We ran rev-vdW-DF2 on ZrTeSe4 (C2/m) ((100) in-plane biaxial strain of -1.5%) and found that its mean atomic volume is 26.1 Å³/atom. We ran hybrid DFT (HSE06) on HfSnS2Se2 (C2/m) (remark: doubtful: it includes the strain energy of another functional's geometry) and found that its ΔE_f is -0.94 eV per atom. We ran DFT (LDA) on HfNb2Cu (P4/mmm) and found that its mean atomic volume is 16.4 Å³/atom. We ran DFT-PBEsol on KCuSe (P4/nmm) (remark: doubtful: the gap is so narrow that the bands may be inverted) and found that its m_e* is 0.09 m0. We ran WC on NbRuCoPt (Pmmm) and found that its N(E) within ~0.2 eV of E_F is 0.696 states/eV per atom and its Fermi velocity averaged over the Fermi surface is 3.924 10⁵ m/s. We ran hybrid DFT (HSE06) on Ba4TiSn2RuO12 (R-3m) and found that its highest spin magnetic moment among all atomic sites is 1.553 μB. We ran SevenNet-l3i5 (machine-learned potential) on LaZnAg3Si2 (Amm2) and found that its ΔE_f is -0.35 eV per atom. When Ta9Cu (Cmmm) is calculated with PET-OMat-S (machine-learned potential), the bulk modulus B is 184 GPa. We ran DFT-PBEsol on Co2NiAl (P4/mmm) and found that its mean atomic volume is 11.0 Å³/atom. We ran Stillinger-Weber (force field) on ordered Hg0.6Zn0.4S (I-4m2) and found that its lowest ω_opt(Γ) (< 0 if imaginary) is 33.20 cm-1. We ran hybrid DFT (HSE06) on NiMo5 (Cmmm) and found that its lowest ω_opt(Γ) (< 0 if imaginary) is 47.81 cm-1. We ran r2SCAN+rVV10 on beta-tin selenide ((001) in-plane biaxial strain of +3%) (remark: doubtful: the gap is so narrow that the bands may be inverted) and found that its m_e* is 0.21 m0. When Ti3Ni (Pm-3n) is calculated with DFT-PBEsol, the ΔE_f is -0.22 eV per atom. We ran DFT (r2SCAN) on Y3Sc3C2 (C2/m) (C2/m order with 50% unlike pairs) and found that its ΔE_f is -0.34 eV per atom. We ran DFT (r2SCAN) on VRhCoIr (Pmmm) and found that its longest Co–neighbour distance in the first coordination sphere is 2.654 Å. We ran hybrid DFT (HSE06) on In3Te4 (C2/m) (remark: doubtful: it includes the strain energy of another functional's geometry) and found that its ΔE_f is -0.33 eV per atom. We ran DFT (LDA) on Co3Ni (R-3m) and found that its N(E) within ~0.2 eV of E_F is 1.153 states/eV per atom, its Fermi velocity averaged over the Fermi surface is 2.937 10⁵ m/s, its spin polarization near the Fermi level is -67.34 % and its highest spin magnetic moment among all atomic sites is 1.578 μB. When Ag7Zn3 (C2/m) is calculated with DFT (r2SCAN), the mean atomic volume is 16.3 Å³/atom. We ran DFT (LDA) on V7Ir (I4/mmm) and found that its N(E) within ~0.2 eV of E_F is 0.880 states/eV per atom. When HfTaNb2S8 (C2/m) is calculated with EV93, the N(E) within ~0.4 eV of E_F is 0.366 states/eV per atom. We ran DFT-PBEsol on RuNi2Pt2Pd (P4/mmm) and found that its N(E) within ~0.2 eV of E_F is 1.530 states/eV per atom, its spin polarization near the Fermi level is -37.95 %, its Hill shear modulus is 114.4 GPa, its E_Hill is 298.4 GPa, its elastic modulus C11 is 423.4 GPa and its elastic modulus C12 is 160.6 GPa. When Au2Zn3Ga3 (R32) is calculated with SG4, the calculated band gap is 0.00 eV. We ran TM on Cr4Al11 (P-1) and found that its magnetization M is 0.31 μ_B/atom. We ran PET-MAD-S 1.6 (machine-learned potential) on YPdGa (P-62m) and found that its bulk modulus B is 91 GPa. We ran rVV10 on C12H16HgN2S8 (C2/m) (remark: doubtful) and found that its hole effective mass (harmonic mean over directions) is 2.296 m0. We ran MACE-MPA-0 (machine-learned potential) on SbAuF6 (R-3) (remark: without LO-TO splitting) and found that its highest phonon wavenumber at q = 0 (without LO–TO splitting) is 563 cm-1. When Nb4CoPt3Al4 (Pm) is calculated with MACE-MPA-0 (machine-learned potential), the ΔE_f is -0.58 eV per atom. We ran DFT-PBEsol on Pd6Mg2B (Fm-3m) and found that its ΔE_f is -0.61 eV per atom. We ran DFT-PBEsol on Sc5PTe4 (Immm) and found that its lowest ω_opt(Γ) (< 0 if imaginary) is 39.41 cm-1. When Ta6NiAs2 (P-62m) is calculated with vdW-DF2, the calculated band gap is 0.00 eV. When chalcopyrite CuBS2 ((100) in-plane biaxial strain of -0.8%) is calculated with mTASK, the calculated band gap is 2.37 eV. As measured, unstrained CuBS2 (I-42d) has a band gap of 3.61 eV (powder, UV-Vis diffuse reflectance). We ran DFT-PBEsol on MnCo3Ga2 (P-3m1) (under uniaxial strain of -1.2% in the [1-100] direction) and found that its magnetization M is 0.72 μ_B/atom.